Task: estimate the GGA-PBEsol result for Cs2NaBiBr6 (space group Fm-3m) (remark: without LO-TO splitting).
Answer: highest phonon wavenumber at q = 0 (without LO–TO splitting) 173 cm^-1

Task: estimate the GGA-PBE result for Ta2O5 (space group Cmmm) (+1.5% uniaxial strain along [100]) (remark: without LO-TO splitting).
Answer: highest phonon wavenumber at q = 0 (without LO–TO splitting) 829 cm^-1

Task: estimate the r2SCAN meta-GGA result for GaP (gallium monophosphide) (remark: without LO-TO splitting).
Answer: highest phonon wavenumber at q = 0 (without LO–TO splitting) 362 cm^-1
Experiment gives GaP (F-43m) a highest zone-centre phonon of 364.2 cm⁻¹ (far-infrared ellipsometry).

Task: estimate the RPBE+D3 result for MgHgI4 (space group P-4m2) (remark: without LO-TO splitting).
Answer: highest phonon wavenumber at q = 0 (without LO–TO splitting) 297 cm^-1

Q: What does GGA-PBEsol give for TeO3 (tellurium(VI) oxide) (space group No. 167) (remark: without LO-TO splitting)?
A: The highest phonon wavenumber at q = 0 (without LO–TO splitting) is 787 cm^-1.

Q: What does GGA-PBEsol give for ScInN2 (space group R-3m) (-2.25% uniaxial strain along [0001]) (remark: without LO-TO splitting)?
A: The highest phonon wavenumber at q = 0 (without LO–TO splitting) is 589 cm^-1.

Q: What does GGA-PBE give for α-anhydrous beryllium sulfate (4 GPa) (remark: without LO-TO splitting)?
A: The highest phonon wavenumber at q = 0 (without LO–TO splitting) is 1081 cm^-1.

Task: estimate the PET-OMat-S (machine-learned potential) result for BeCu2 (space group Fd-3m) (remark: without LO-TO splitting).
Answer: highest phonon wavenumber at q = 0 (without LO–TO splitting) 431 cm^-1

Q: What does PET-OMat-S (machine-learned potential) give for ZnCdSSe (space group No. 156) (remark: without LO-TO splitting)?
A: The highest phonon wavenumber at q = 0 (without LO–TO splitting) is 261 cm^-1.

Q: What does DFT-LDA give for TiN (titanium(III) nitride) (remark: without LO-TO splitting)?
A: The highest phonon wavenumber at q = 0 (without LO–TO splitting) is 551 cm^-1.

Q: What does DFT-LDA give for WHf (space group No. 65) (remark: without LO-TO splitting)?
A: The highest phonon wavenumber at q = 0 (without LO–TO splitting) is 160 cm^-1.

Q: What does PET-MAD-S 1.6+D3(BJ) (machine-learned potential) give for InB7N8 (space group No. 8) (remark: without LO-TO splitting)?
A: The highest phonon wavenumber at q = 0 (without LO–TO splitting) is 1453 cm^-1.

Q: What does optB88-vdW give for GaInPAs (space group No. 156) (4 GPa) (remark: without LO-TO splitting)?
A: The highest phonon wavenumber at q = 0 (without LO–TO splitting) is 331 cm^-1.

Q: What does PET-OMat-S (machine-learned potential) give for Al4Ni2CoCu (space group No. 47) (remark: without LO-TO splitting)?
A: The highest phonon wavenumber at q = 0 (without LO–TO splitting) is 359 cm^-1.

Q: What does SevenNet-l3i5 (machine-learned potential) give for ordered PbS0.5Se0.5 (space group No. 164) (remark: without LO-TO splitting)?
A: The highest phonon wavenumber at q = 0 (without LO–TO splitting) is 166 cm^-1.

Task: estimate the PBE+D3 result for ZnGeN2 (zinc germanium dinitride) (space group No. 156) (keeping the ZnSiN2 lattice) (remark: without LO-TO splitting).
Answer: highest phonon wavenumber at q = 0 (without LO–TO splitting) 834 cm^-1
Measurements on unstrained ZnGeN2 (Pna21) find a highest zone-centre phonon of 785.9 cm⁻¹ (single crystal, polarized micro-Raman).

Q: What does GGA-PBE give for Zn2CaS2Te (space group No. 44) (remark: without LO-TO splitting)?
A: The highest phonon wavenumber at q = 0 (without LO–TO splitting) is 298 cm^-1.

Task: estimate the PET-MAD-S 1.6 (machine-learned potential) result for GaIn2ScN4 (space group No. 156) (remark: without LO-TO splitting).
Answer: highest phonon wavenumber at q = 0 (without LO–TO splitting) 667 cm^-1

Q: What does r2SCAN meta-GGA give for LiInO2 (lithium indate) (space group No. 141) (uniaxial strain ε = +2% along [001]) (remark: without LO-TO splitting)?
A: The highest phonon wavenumber at q = 0 (without LO–TO splitting) is 573 cm^-1.

Task: estimate the MACE-MPA-0 (machine-learned potential) result for alpha-quartz germanium(IV) oxide (remark: without LO-TO splitting).
Answer: highest phonon wavenumber at q = 0 (without LO–TO splitting) 851 cm^-1
Experimentally, it has a highest zone-centre phonon of 960 cm⁻¹ (Raman).

Task: estimate the SevenNet-0 (machine-learned potential) result for an ultrathin sheet of GaInSSe (strained -0.75% along both in-plane axes) (remark: without LO-TO splitting).
Answer: highest phonon wavenumber at q = 0 (without LO–TO splitting) 275 cm^-1

Task: estimate the SevenNet-0 (machine-learned potential) result for AlCo4Si (space group No. 187) (remark: without LO-TO splitting).
Answer: highest phonon wavenumber at q = 0 (without LO–TO splitting) 390 cm^-1

Q: What does MACE-MPA-0 (machine-learned potential) give for NbVC2 (space group No. 187) (remark: without LO-TO splitting)?
A: The highest phonon wavenumber at q = 0 (without LO–TO splitting) is 625 cm^-1.

Task: estimate the GGA-PBEsol result for rock-salt TiC (space group Fm-3m) (remark: without LO-TO splitting).
Answer: highest phonon wavenumber at q = 0 (without LO–TO splitting) 542 cm^-1

Task: estimate the GGA-PBE result for defect chalcopyrite zinc selenogallate (remark: without LO-TO splitting).
Answer: highest phonon wavenumber at q = 0 (without LO–TO splitting) 241 cm^-1
Measurements on it find a highest zone-centre phonon of 259 cm⁻¹ (room-temperature Raman).

Q: What does GGA-PBE give for TiSnSe4 (space group I-4m2) (remark: without LO-TO splitting)?
A: The highest phonon wavenumber at q = 0 (without LO–TO splitting) is 303 cm^-1.

Task: estimate the GFN1-xTB (tight binding) result for CuPt-ordered In0.5Ga0.5P (space group No. 160) (remark: without LO-TO splitting).
Answer: highest phonon wavenumber at q = 0 (without LO–TO splitting) 344 cm^-1
Measurements on In0.5Ga0.5P (alloy, F-43m) find a highest zone-centre phonon of 372 cm⁻¹ (infrared transmission).

Q: What does MACE-MPA-0 (machine-learned potential) give for SnZrSr2O6 (space group No. 38) (remark: without LO-TO splitting)?
A: The highest phonon wavenumber at q = 0 (without LO–TO splitting) is 735 cm^-1.

Q: What does GGA-PBEsol give for AlBN2 (space group R3m) (remark: without LO-TO splitting)?
A: The highest phonon wavenumber at q = 0 (without LO–TO splitting) is 1022 cm^-1.

Q: What does GGA-PBE give for quartz (silicon(IV) oxide) (space group No. 154) (3 GPa) (remark: without LO-TO splitting)?
A: The highest phonon wavenumber at q = 0 (without LO–TO splitting) is 1119 cm^-1.
Measurements on SiO2 (P3221) at ambient pressure find a highest zone-centre phonon of 1157 cm⁻¹ (1.5 K, infrared reflectivity fit).

Q: What does GGA-PBEsol give for PbGeSeTe (space group No. 123) (remark: without LO-TO splitting)?
A: The highest phonon wavenumber at q = 0 (without LO–TO splitting) is 113 cm^-1.

Q: What does SevenNet-0 (machine-learned potential) give for ZrGeO4 (zirconium orthogermanate) (space group No. 65) (remark: without LO-TO splitting)?
A: The highest phonon wavenumber at q = 0 (without LO–TO splitting) is 750 cm^-1.
In the lab, ZrGeO4 (I41/a) shows a highest zone-centre phonon of 802 cm⁻¹ (powder, Raman spectroscopy).